Computed values

With DFT-PBEsol, we obtain for aluminium tantalate (AlTaO4) in No. 36 (10 GPa) an atomic volume of 11.1 A^3/atom. In the lab, AlTaO4 (C2/m) at ambient pressure shows a volume of 11.73 Å³/atom (diffraction).

Calculations on Ti2VCN2 in C2/m (-1.5% biaxial strain in the (100) plane) with CHGNet 0.3.0 (machine-learned potential) yield an atomic volume of 9.4 A^3/atom.

Calculations on C5GeSi6 in No. 156 (4.5 GPa) with GFN1-xTB (tight binding) yield an atomic volume of 12.8 A^3/atom.

With DFT-PBE, we obtain for TiV2NbO8 in Pmmm (+1.6% uniaxial strain along [100]) an atomic volume of 10.8 A^3/atom.

With PET-OMat-S (machine-learned potential), we obtain for Al2GaInP4 in No. 156 (+1.5% equibiaxial strain in (0001)) an atomic volume of 22.7 A^3/atom.

With DFT (LDA), we obtain for C3Nb4Ta2 in No. 8 an atomic volume of 13.5 A^3/atom.

With DFT-PBE, we obtain for CdMgO6Sn2 in No. 146 an atomic volume of 12.6 A^3/atom.

With PET-MAD-S 1.6 (machine-learned potential), we obtain for AgCuPdIn in F-43m an atomic volume of 16.0 A^3/atom.

Calculations on shandite-type Ni3Pb2Se2 (+0.75% equibiaxial strain in (10-10)) with DFT-PBEsol yield an atomic volume of 18.3 A^3/atom. When unstrained Ni3Pb2Se2 (R-3m) is measured, the volume is 18.59 Å³/atom (diffraction).

Calculations on Al2InN4Sc in No. 123 with SCAN yield an atomic volume of 10.4 A^3/atom.

Calculations on Be3CaO4 in No. 190 with revPBE yield an atomic volume of 10.2 A^3/atom.

Calculations on SiTa in No. 65 with DFT (r2SCAN) yield an atomic volume of 15.6 A^3/atom.